{"compound": "Li2TaVO6", "space_group": "R3, no. 146", "method": "DFT (PBE)", "average volume per atom [Å^3/atom]": 10.3}
{"compound": "TlCr3F10", "space_group": "Fm-3m, no. 225", "method": "PBE+U", "highest spin magnetic moment among all atomic sites [μ_B]": 3.000}
{"compound": "SiO2 (silica)", "space_group": "C2/c, no. 15", "system": "under biaxial strain of -0.75% in the (001) plane", "method": "PBE+D3", "average volume per atom [Å^3/atom]": 14.1, "experiment": "unstrained SiO2 (C2/c): volume 17.22 Å³/atom (diffraction)"}
{"compound": "Nb4TaN5", "space_group": "P-6m2", "system": "+2% uniaxial strain along [0001]", "method": "DFT (PBEsol)", "average transverse strain [%]": -0.344}
{"compound": "Zr5CN4", "space_group": "C2/m", "method": "DFT (PBEsol)", "average volume per atom [Å^3/atom]": 12.0}
{"compound": "SO2 (sulphur dioxide)", "space_group": "Pmc21, no. 26", "method": "r²SCAN+rVV10", "computed minimum vertical band gap [eV]": 4.646}
{"compound": "wurtzite lithium chloride", "system": "P = 1 GPa", "method": "DFT (LDA)", "average volume per atom [Å^3/atom]": 18.5, "experiment": "LiCl (Fm-3m) at ambient pressure: volume 17.00 Å³/atom (diffraction)"}
{"compound": "K2PdPbO4", "space_group": "I-4m2, no. 119", "method": "LAK", "density of electronic states g(E) within roughly 0.2 eV on either side of the Fermi level [states/eV per atom]": 0.227}
{"compound": "BiSbSeTe2", "space_group": "Cm", "method": "PW91", "remark": "doubtful: it includes the strain energy of another functional's geometry", "ΔH_f [eV per atom]": -0.20}
{"compound": "Bi2OTe2", "space_group": "P4/nmm, no. 129", "system": "lattice parameters set to Bi2OSe2 values", "method": "HSE06@PBE", "computed minimum vertical band gap [eV]": 0.608}
{"compound": "phenacite-type germanium nitride", "system": "+1.5% [1-100] uniaxial strain", "method": "B3LYP", "computed minimum vertical band gap [eV]": 3.946}
{"compound": "ordered Hf0.5Zr0.5", "space_group": "P-3m1, no. 164", "method": "PET-OMAD-S (machine-learned potential)", "average volume per atom [Å^3/atom]": 22.1}
{"compound": "cubic Laves phase lanthanum dialuminide", "space_group": "Fd-3m, no. 227", "method": "MACE-MPA-0 (machine-learned potential)", "ΔH_f [eV per atom]": -0.50, "experiment": "formation enthalpy -150.62 kJ/mol (298 K)"}
{"compound": "Pb2SnTiO6", "space_group": "Pmm2, no. 25", "method": "DFT (PBEsol)", "average volume per atom [Å^3/atom]": 13.1}
{"compound": "BiBr (bismuth monobromide)", "space_group": "C2/m, no. 12", "method": "DFT (LDA)", "average volume per atom [Å^3/atom]": 32.7}
{"compound": "Mn6IrPt", "space_group": "P-6m2, no. 187", "system": "under biaxial strain of +1.5% in the (0001) plane", "method": "vdW-DF-C09", "DOS(E_F) [states/eV per atom]": 0.789}
{"compound": "α-germanium telluride", "space_group": "R3m, no. 160", "system": "under biaxial strain of -0.8% in the (0001) plane", "method": "DFT (PBEsol)", "unit cell dimension a [Å]": 4.130, "unit-cell parameter c [Å]": 10.56, "mass per unit volume [g/cm^3]": 6.394, "average nearest-neighbor distance [Å]": 2.818, "min. Ge–1NN distance [Å]": 2.818, "maximum first-shell Ge–neighbour separation r_max [Å]": 3.124, "experiment": "unstrained GeTe (R3m): a = 4.173, c = 10.691 Å (300 K, diffraction), density 6.19 g/cm³ (298 K)"}
{"compound": "HfZrTi2Se8", "space_group": "Pmm2, no. 25", "system": "+2% (001) biaxial strain, out-of-plane dimension fixed", "method": "DFT (r2SCAN)", "computed band gap E_g [eV]": 0.00}
{"compound": "CaHgSnSe3", "space_group": "P-6, no. 174", "method": "DFT (LDA)", "remark": "doubtful: the gap is so narrow that the bands may be inverted", "effective mass of electrons [m_0]": 1.17}
{"compound": "ordered Ge0.5Si0.5O2", "space_group": "P3, no. 143", "system": "P3 configuration, 50% heteroatomic pairs", "method": "rigid-ion Morse (force field)", "average volume per atom [Å^3/atom]": 18.6}
{"compound": "Cd3SeTe2", "space_group": "P-6m2, no. 187", "method": "MACE-MPA-0 (machine-learned potential)", "average volume per atom [Å^3/atom]": 27.4}
{"compound": "rock-salt TaC", "space_group": "Fm-3m", "method": "MACE-MPA-0 (machine-learned potential)", "ΔH_f [eV per atom]": -0.64, "experiment": "formation enthalpy -143.6 kJ/mol (298 K)"}
{"compound": "NbSe2Br2", "space_group": "C2/m, no. 12", "system": "under biaxial strain of +3.6% in the (001) plane", "method": "SevenNet-l3i5+D3(BJ) (machine-learned potential)", "average volume per atom [Å^3/atom]": 26.4, "experiment": "unstrained NbSe2Br2 (C2/m): volume 25.58 Å³/atom (293 K, diffraction)"}
{"compound": "Si3N2P2", "space_group": "P21/m, no. 11", "method": "PET-OMat-S (machine-learned potential)", "Hill shear modulus [GPa]": 63.29, "VRH-averaged elastic modulus E [GPa]": 156.6}
{"compound": "RuNi3Si8", "space_group": "C2/m, no. 12", "method": "DFT (PBEsol)", "density of electronic states g(E) within roughly 0.4 eV on either side of the Fermi level [states/eV per atom]": 0.220}
{"compound": "Mn2P2S3Se3", "space_group": "Cm, no. 8", "method": "rev-vdW-DF2", "effective mass of electrons [m_0]": 1.60}
{"compound": "3C-silicon carbide", "space_group": "F-43m, no. 216", "method": "RPBE", "computed band gap E_g [eV]": 1.39, "experiment": "band gap 2.3 eV (3C, indirect)"}
{"compound": "Al2NP", "space_group": "P-4m2, no. 115", "method": "revPBE", "bulk modulus K [GPa]": 110}
{"compound": "ordered Sn0.25Si0.75O2", "space_group": "Fmm2, no. 42", "method": "DFT (PBE)", "unit cell dimension a [Å]": 5.453, "lattice parameter b [Å]": 13.04, "unit-cell parameter c [Å]": 13.72, "mass per unit volume [g/cm^3]": 2.252, "average nearest-neighbor distance [Å]": 1.642}
{"compound": "Pb2SnS2Se", "space_group": "P3m1, no. 156", "method": "revPBE", "ΔH_f [eV per atom]": -0.47}
{"compound": "In4Al2As5Sb", "space_group": "Cm, no. 8", "method": "DFT (r2SCAN)", "min. As–1NN distance [Å]": 2.440, "maximum first-shell As–neighbour separation r_max [Å]": 2.672}
{"compound": "GaAlPSb", "space_group": "Pmm2, no. 25", "method": "PET-OMat-S (machine-learned potential)", "lowest zone-center optical phonon frequency (negative if imaginary) [cm⁻¹]": 75.35}